Calculations on tetragonal BaMoO4 with PBEsol (remark: without LO-TO splitting) yield a top zone-centre optical mode of 892 1/cm. In the lab, it shows a highest zone-centre phonon of 892 cm⁻¹ (spontaneous Raman).
Calculations on the scandium bismuth antimonide Sc4BiSb3 (Cmmm) with HSE06 yield a N(E) within ~0.2 eV of EF of 0.104 states/eV per atom, a G_Hill of 39.74 GPa, a Hill-averaged Young's modulus of 100.2 GPa, a VRH Poisson's ratio of 0.261, a longitudinal wave speed cL in a polycrystal of 4.486 km/s and a S-wave velocity of the polycrystalline material of 2.553 km/s.
With optB88-vdW, we obtain for Ba2SeH2 (P-3m1) an electron effective mass of 0.63 m_0.
With PBEsol, we obtain for CaMg3AsSe2Cl (Immm) a formation energy per atom of -1.30 eV per atom.
With HSE12s, we obtain for the La-Au-Ga compound LaAuGa6 (P4/mmm) (at 10 GPa) a mean atomic volume of 18.1 Å3/atom.
Calculations on h-BN (P63/mmc) (at 8 GPa) with r2SCAN0 yield a calculated minimum vertical band gap of 6.890 eV. In the lab, BN (hexagonal layered, P63/mmc) shows a smallest direct gap of 6.36 eV (film, 300 K, photocurrent excitation spectroscopy).
With r2SCAN+D4, we obtain for the calcium magnesium bismuth chloride CaMgBiCl (R-3m) a mean atomic volume of 28.1 Å3/atom.
Calculations on the strontium tantalum oxide Sr2Ta2O7 (C2/m) with PBEsol yield a bulk elastic modulus of 89 GPa.
Calculations on the Nb-Ru compound Nb4Ru (Fmmm) with r2SCAN yield a calculated bandgap energy of 0.00 eV.
Calculations on InGaAsP (P-4m2) (+1.5% uniaxial strain along [001]) with r2SCAN-L yield a calculated bandgap energy of 0.55 eV.
Calculations on BaAg2SiSe2S2 (Fmm2) with AM05 yield a reciprocal of the direction-averaged inverse hole effective mass of 0.457 m_0.
With OFR2, we obtain for Ga2Al2N3As (Pm) a N(E) within ~0.4 eV of EF of 0.030 states/eV per atom.